First-principles data

Crystal & Symmetry & Case & experiment & Theory & Calculated bandgap energy [eV] \\
\hline
(1 0 0)-oriented LaRhGe3 surface & I4mm & 6.6 Å thick film & bulk LaRhGe3 (I4mm): band gap 0 eV (a metal, no gap) & LDA+SOC & 0.00 \\
orthorhombic cesium lead bromide & Pnma & - & - & PBE0@PBE & 4.45 \\